DFT results

Mg2AuGaSe4(100) slab (I-42m), 5.9 Å slab; LDA; IP: 5.89 eV
Li2CdGe(110) slab (Fm-3m), 6.7 Å slab; r2SCAN (remark: doubtful); workfunction: 3.97 eV
FeCoHfSi2 (I-4m2), Si_{Co}^{0} center, 25-atom supercell, referenced to the pure elements; N12 (remark: doubtful: it includes the strain energy of another functional's geometry); energy of formation: 1.50 eV
Ti2Co (I4/mmm), (100) surface, 11.8 Å film; BLYP; computed band gap: 0.00 eV; vs experiment: bulk Ti2Co (Fd-3m): band gap 0 eV (a metal, no gap)